Simulation summary

| Compound | Space group | Case | Functional | Result | experiment |
|---|---|---|---|---|---|
| Mg1 N4 Si2 Zn1 | P21, #4 | uniaxial [001] strain of -4.5% | GGA-PBE | volume 10.5 Å³ per atom | - |
| bcc Fe | Im-3m | - | DFT-LDA | volume 10.4 Å³ per atom | volume 11.73 Å³/atom (diffraction) |
| Tb2Ni17Si8P | Fmmm | - | GGA-PBE | volume 12.3 Å³ per atom | - |
| Ag3 Sb1 | Pmm2, #25 | (001) biaxial strain, ε = +1% | GGA-PBEsol | volume 19.0 Å³ per atom | unstrained Ag3 Sb1 (Pmm2): volume 18.93 Å³/atom (diffraction) |
| Ge1 N4 Si2 | P21/m, #11 | - | r2SCAN meta-GGA | electron effective mass 0.41 electron masses | - |
| Ba1 Cr1 O2 | P4/mmm, #123 | (001) biaxial strain, ε = -2% | GGA-PBE | lattice constant a 3.912 Å; lattice constant c 4.002 Å; density 6.002 g/cm³; mean distance to the nearest neighbour 2.166 Å; shortest distance from Ba to its first shell of neighbours 2.798 Å; longest distance from Ba to its first shell of neighbours 2.798 Å | - |
| Nb3 Se8 V1 | P3m1, #156 | sheared by +3.38% between the [0001] and [1-100] axes | RPBE | magnetic moment 0.10 μB per atom | - |
| Fe2Co | Fmmm | +1.5% biaxial strain in the (010) plane | DFT-LDA | magnetic moment 2.16 μB per atom | - |